DFT results

- wurtzite MgTe (space group P63mc), (10-10) surface, 7.9 Å film: HSE06@PBE ionization potential (IP) 6.36 eV
- Ca2Ti2MnO8 (space group C2/m): r2SCAN largest atomic spin magnetic moment 2.503 μB
- Cu2Sb-type MnAlGe (space group P4/nmm): PBEsol a-axis length 3.860 Å, unit-cell parameter c 5.826 Å [experimental value: a = 3.914, c = 5.933 Å (diffraction)]
- SnSi₇Ge₈ (space group I-4m2, No. 119), neutral Sn antisite on the Ge site (SnGe) (next to 3 Si and 1 Sn), vs. pure elements, 32 atoms/cell: LDA ΔEf 0.63 eV
- TaNb (space group Pm-3m, No. 221): PBE bulk modulus B0 183 GPa
- TiAl2 (space group Cmcm), (001) surface, 7.5 Å film: PBEsol surface energy σ 1.86 J m⁻²
- MoReS₂Te₂ (space group Imm2, No. 44): vdW-DF2 mean density of states in a window of roughly ±0.4 eV centred on EF 0.403 states/eV per atom
- C54 titanium disilicide(0 0 1) surface, 8.5 Å thin film: LDA mean nearest-neighbor separation 2.487 Å, film thickness (nucleus to nucleus) 6.350 Å, shortest interatomic distance 2.465 Å
- Ga₄Se₃S (space group P3m1, No. 156), neutral S vacancy (VS), supercell of 32 atoms: PBE+D3 computed gap between the highest occupied and lowest unoccupied levels 0.308 eV
- Mg₄Sb₂O(0 0 1) surface (space group I4/mmm, No. 139), 7.2 Å thin film: PBEsol WF 4.20 eV
- H₂Zn₄AsPO₁₀ (space group P1, No. 1): r2SCAN effective mass of electrons 0.40 m_0
- TiSnO₄(1 0 0) surface (space group I-4m2, No. 119), 3.9 Å thin film: PBE mean nearest-neighbor separation 1.914 Å, film thickness (nucleus to nucleus) 3.074 Å, shortest interatomic distance 1.782 Å